First-principles data

compound, space group, case, functional, calculated band-gap energy [eV], lab value
WSTe, No. 160, at 1 GPa, GW (G₀W₀@PBEsol), 0.75, -
zinc-blende SiGe, F-43m, +2.25% shear strain between [110] and [001], GW (G₀W₀@PBE), 0.88, "Si0.5Ge0.5 (alloy, amorphous): optical gap 1.43 eV (film, hydrogenated a-Si,Ge:H, about 50 at.% Ge, magnetron sputtered, Tauc plot)"
Al3PAsSb, No. 156, -, PBEsol0, 1.68, -
LiAgO, I4/mmm, started as I-4m2, HSEsol, 2.29, -
TaAg, Cmmm, -, PBE, 0.00, -
β-tritin tetranitride, -, -, HSE06@PBE, 1.31, "Sn3N4 (Fd-3m): band gap 1.6 eV (powder, soft X-ray absorption and emission spectroscopy)"
FeCoO4, -, "free-standing 2D crystal, +2% biaxial strain in its plane", RPBE, 0.00, -
Sr2FeNbO6, P4/mmm, -, LAK, 0.00, "Sr2FeNbO6 (cubic double perovskite, Fm-3m): band gap 2.06 eV"
Hf3ZrO8, No. 38, +3% uniaxial strain along [001], GW (G₀W₀@PBE), 6.08, -
HfZr2GeO8, Pmm2, -, PBEsol, 1.12, -
Y2ZnO4, R3m, -4.5% biaxial strain in the (11-20) plane, PBE, 2.26, -
GaAlN2, No. 156, -, HSE06, 3.91, -